Simulation summary

Task: estimate the GGA-PBE result for hexagonal MnTe (-1% equibiaxial strain in (0001)) (remark: doubtful).
Answer: electronic density of states near the Fermi level (within about 0.2 eV) 0.079 states/eV per atom

Task: estimate the HSE06@PBE result for Ge6Si5Sn (space group No. 6) (uniaxially strained by -0.8% along [100]).
Answer: theoretical smallest direct gap 0.842 eV

Task: estimate the GGA-PBE result for CoRu2Ni (space group Cm).
Answer: net spin moment 0.31 μ_B/atom

Task: estimate the PBE+U result for BrO2W (space group No. 123).
Answer: electronic density of states near the Fermi level (within about 0.2 eV) 0.453 states/eV per atom and mean Fermi speed 5.822 10⁵ m/s

Q: What does GGA-PBEsol give for Ge2SnSiO8 (space group Immm)?
A: The effective mass of electrons is 0.26 m0.

Q: What does GGA-PBE give for Cd3Fe2Ge (space group No. 227)?
A: The net spin moment is 0.00 μ_B/atom.

Task: estimate the HSE06@PBE result for ordered In0.5Ga0.5N (space group No. 156) (at 6 GPa).
Answer: theoretical E_gap 1.35 eV
Experimentally, In0.5Ga0.5N (alloy, wurtzite, P63mc) has a band gap of 1.75 eV (film, 295 K, optical absorption).

Q: What does SevenNet-l3i5 (machine-learned potential) give for BaHf2O6Pb (space group No. 123)?
A: The atomic volume is 14.6 Å³ per atom.

Q: What does GGA-PBE give for CsTi2P2 (space group I4/mmm) (on the lattice of CsMn2P2)?
A: The electronic density of states near the Fermi level (within about 0.2 eV) is 0.825 states/eV per atom.

Q: What does GGA-PBE give for TiO2(B) (space group C2/m) (+3.6% uniaxial strain along [010])?
A: The a is 12.13 Å, the lattice constant b is 3.895 Å, the cell length c is 6.566 Å, the density is 3.571 g/cc, the mean nearest-neighbour distance is 1.881 Å and the shortest bond length from O to its first coordination sphere is 1.780 Å.
In the lab, TiO2 (C2/m) shows a = 12.197, b = 3.754, c = 6.535 Å (on the paper's own axes). In the lab, unstrained TiO2 (TiO2(B), monoclinic, C2/m) shows a density of 3.73 g/cm³.

Q: What does r2SCAN meta-GGA give for moissanite-6H (CSi) (input structure: variant 2 in space group P63mc)?
A: The heat of formation is -0.36 eV atom⁻¹.
When CSi (P63mc) is measured, the formation enthalpy is -65.2 kJ/mol (6H, 298 K).

Task: estimate the r2SCAN meta-GGA result for AlLa2ScSe6 (space group No. 123).
Answer: hole effective mass (harmonic mean over directions) 0.415 m0